How well do first-principles methods describe α-Bi2Ti4O11?

Density
- expt.: 6.1 g/cm³ (single crystal, pycnometric)
- calculated, r2SCANh: 6.29 g/cm³
- calculated, r2SCAN+rVV10: 6.32 g/cm³
- calculated, r2SCAN: 6.24 g/cm³
- calculated, r2SCAN+U: 6.21 g/cm³
- calculated, r2SCAN+U+rVV10: 6.29 g/cm³
- calculated, HSE06: 6.26 g/cm³

Volume
- expt.: 12.19 Å³/atom (diffraction)
- expt.: 12.20 Å³/atom (diffraction)
- calculated, r2SCAN+U+rVV10: 12.2 Å³/atom
- calculated, r2SCAN: 12.3 Å³/atom
- calculated, r2SCANh: 12.2 Å³/atom
- calculated, r2SCAN+rVV10: 12.14 Å³/atom
- calculated, r2SCAN+U: 12.35 Å³/atom
- calculated, HSE06: 12.25 Å³/atom

Band gap
- expt.: 3.24 eV (optical gap, monoclinic, powder, UV-Vis diffuse reflectance)
- calculated, DD-r2SCANH with spin-orbit coupling: 3.88 eV
- calculated, r2SCAN+U+rVV10: 2.70 eV
- calculated, DD-RSH-CAM with spin-orbit coupling: 4.43 eV
- calculated, an optimally tuned hybrid with spin-orbit coupling: 3.81 eV
- calculated, G0W0 from r2SCAN: 3.83 eV
- calculated, r2SCANh: 3.39 eV
- calculated, HSE06: 3.60 eV
- calculated, r2SCAN+U: 2.71 eV
- calculated, r2SCAN+rVV10: 2.54 eV
- calculated, r2SCAN: 2.56 eV
- calculated, GW (G0W0 from r2SCAN): 3.83 eV

Static dielectric constant
- expt.: 51 (ceramic, microwave)
- expt.: 47 (ceramic, at microwave frequency)
- calculated, r2SCAN: 55.8
- calculated, r2SCANh: 50.9
- calculated, HSE06: 49.2